Simulation summary

Task: estimate the r2SCAN+rVV10 result for K3Sb [P63/mmc].
Answer: density ρ 2.36 g cm⁻³, energy above the convex hull of competing phases -67 meV atom⁻¹ and cohesion energy 1.94 eV/atom
Measurements on K3Sb (P63/mmc) find a density of 2.35 g/cm³ (hexagonal, calculated from crystal structure).

Task: estimate the DFT-PBE result for Ni2Mg2H [P4/mmm].
Answer: atomic volume 11.9 Å^3/atom

Q: What does DFT-r2SCAN give for VBiPb2O6 [Cmc21]?
A: The density ρ is 7.77 g cm⁻³, the energy above the convex hull of competing phases is 7 meV atom⁻¹ and the cohesion energy is 4.76 eV/atom.

Task: estimate the DFT-r2SCAN result for Al15Nb3Ti2 [Immm].
Answer: density ρ 4.11 g cm⁻³, energy above the convex hull of competing phases 5 meV atom⁻¹, cohesion energy 4.59 eV/atom and DOS(E_F) 0.31 per eV per atom

Q: What does vdW-DF3-opt2 give for lithium thiogallate (LiGaS2) [P-4m2]?
A: The density ρ is 2.97 g cm⁻³.
When LiGaS2 (Pna21) is measured, the density is 2.94 g/cm³ (calculated X-ray density).

Task: estimate the DFT-PBE result for cesium hexachloroniobate(V) (CsNbCl6) [P63mc].
Answer: enthalpy of formation -1.57 eV/atom

Task: estimate the DFT-r2SCAN result for Ga2Au5V [Pmc21].
Answer: atomic volume 17.0 Å^3/atom

Q: What does DFT-PBE give for bismuth oxybromide (BiOBr) [Pnma]?
A: The density ρ is 7.26 g cm⁻³, the energy above the convex hull of competing phases is 84 meV atom⁻¹ and the cohesion energy is 3.38 eV/atom.
Experimentally, BiOBr (tetragonal, P4/nmm) has a density of 8.082 g/cm³ (288 K).

Task: estimate the r2SCAN+U result for FeNa4O5 [P-1].
Answer: highest magnetic moment on any atom 2.44 Bohr magnetons, saturation magnetization 0.00 T and E(lowest non-FM order) − E(FM) -8.8 meV per magnetic atom

Task: estimate the r2SCAN+U result for NiP2O5F2 [C2].
Answer: calculated minimum vertical gap between the valence and conduction bands 4.07 eV

Task: estimate the DFT-r2SCAN result for PtCs4CN2 [C2/m].
Answer: density ρ 4.45 g cm⁻³, energy above the convex hull of competing phases 27 meV atom⁻¹ and cohesion energy 3.57 eV/atom

Task: estimate the r2SCANh result for MgTi(BO3)2 [R-3].
Answer: calculated band gap E_g 4.35 eV

Q: What does DFT-r2SCAN give for Sr4N2BrF [R-3m]?
A: The calculated minimum vertical gap between the valence and conduction bands is 2.19 eV.

Task: estimate the r2SCAN+rVV10 result for In2CaTe2I2 [P3m1].
Answer: magnetic moment 0.00 μ_B/atom

Task: estimate the DFT-r2SCAN result for KRu2As2 [I4/mmm].
Answer: density ρ 6.02 g cm⁻³, cohesion energy 4.32 eV/atom and DOS(E_F) 0.491 per eV per atom

Task: estimate the r2SCAN+rVV10 result for Ag5Ba [P6/mmm].
Answer: atomic volume 22.1 Å^3/atom
Experimentally, it has a volume of 22.42 Å³/atom (diffraction).

Task: estimate the DFT-r2SCAN result for AuBaAs [I41md].
Answer: enthalpy of formation -1.04 eV/atom

Q: What does r2SCAN+U give for MoO(PO4) [P4/n]?
A: The calculated band gap E_g is 2.13 eV.

Q: What does HSEsol give for AuTlBr3 [I4/mmm]?
A: The calculated minimum vertical gap between the valence and conduction bands is 0.75 eV, the calculated band gap with SOC is 0.69 eV, the density ρ is 6.79 g cm⁻³ and the energy above the convex hull of competing phases is 39 meV atom⁻¹.

Q: What does r2SCAN+rVV10 give for ferric chloride (FeCl3) [C2/c]?
A: The density ρ is 2.72 g cm⁻³, the energy above the convex hull of competing phases is 41 meV atom⁻¹ and the cohesion energy is 3.33 eV/atom.
As measured, FeCl3 (R-3) has a density of 2.9 g/cm³ (given as specific gravity) and a cohesive energy of 277 kcal/mol (298 K).

Q: What does DFT-r2SCAN give for Be9Cu2Fe4Si3 [C2]?
A: The enthalpy of formation is -0.10 eV/atom.

Q: What does r2SCAN+rVV10 give for TlP [P21/c]?
A: The magnetic moment is 0.00 μ_B/atom.

Q: What does r2SCAN+D4 give for AgAuPS3 [C2]?
A: The enthalpy of formation is -0.16 eV/atom.

Q: What does r2SCAN+U+rVV10 give for RhO(OH) [R3m] (no spin)?
A: The atomic volume is 9.2 Å^3/atom.

Q: What does DFT-r2SCAN give for VBaNa2O4F [I4/mcm]?
A: The magnetic moment is 0.00 μ_B/atom.

Task: estimate the DFT-r2SCAN result for GaGe2 [P42/ncm].
Answer: enthalpy of formation 0.15 eV/atom

Task: estimate the DFT-r2SCAN result for BaMn2SiP [P4/mmm].
Answer: enthalpy of formation -0.68 eV/atom

Task: estimate the DFT-r2SCAN result for VTi3C4 [Pm-3m].
Answer: shear modulus 205 GPa and Young's modulus of elasticity 494 GPa

Task: estimate the DFT-HSE06 result for TiPdF6 [R-3].
Answer: calculated band gap E_g 4.22 eV

Q: What does DFT-r2SCAN give for BeMg3Y3Si2 [P-62m]?
A: The compression modulus is 71 GPa.

Q: What does r2SCAN+rVV10 give for Na2Y2PoSe3 [R3m]?
A: The enthalpy of formation is -1.79 eV/atom.

Q: What does r2SCAN+rVV10 give for Cu2AsO4Br [P21/m]?
A: The enthalpy of formation is -0.93 eV/atom.